DFT results

Au2SbSn (Pm, no. 6) | DFT-LDA | density of states within about 0.2 eV of the Fermi level 0.416 states/eV per atom | mean Fermi velocity 10.20 10⁵ m/s
Zr3Co6Al2In (Immm, no. 71) | PET-OMat-S (machine-learned potential) | formation energy -0.45 eV/atom
AgCuSi (P-6m2, no. 187) | r²SCAN+D3(BJ) | volume 14.3 Å³/atom
Pb3SnSe4 (R-3m, no. 166), -3% biaxial strain parallel to (0001), zero out-of-plane strain | r2SCAN meta-GGA (remark: without LO-TO splitting) | highest zone-center phonon 170 cm-1
K3ZnF6 (P-1, no. 2), +3% biaxial strain parallel to (001), zero out-of-plane strain | HSE03 (remark: doubtful: a missing or small moment may come from starting with too little spin, or none) | theoretical band gap 0.00 eV
Ag3Sn4 (R-3m, no. 166) | r2SCAN meta-GGA | density of states within about 0.2 eV of the Fermi level 0.435 states/eV per atom
Fr2KInH2F4 (I4/mmm, no. 139) | HSE06 hybrid DFT | electron effective mass 0.74 m_e
YScO4 (Cm) | r2SCAN meta-GGA (remark: without LO-TO splitting) | highest zone-center phonon 921 cm-1
β-gallium(III) selenide (Cc, no. 9), ε_biax = +4.5% in the (010) plane | r2SCAN meta-GGA | theoretical smallest direct gap 1.364 eV [expt.: unstrained Ga2Se3 (Cc): band gap 2.28 eV (optical absorption edge)]
BeZn3Te4 (I-42m) | HSE06 hybrid DFT | theoretical band gap 2.72 eV
CoNiAg4 (P4/mmm), on the lattice of CoNiCu4 | MACE-MPA-0 (machine-learned potential) (remark: without LO-TO splitting) | highest zone-center phonon 373 cm-1
TaRh2 (Cmmm, no. 65), ε_biax = -0.8% in the (001) plane | PET-OMAD-S (machine-learned potential) | volume 14.5 Å³/atom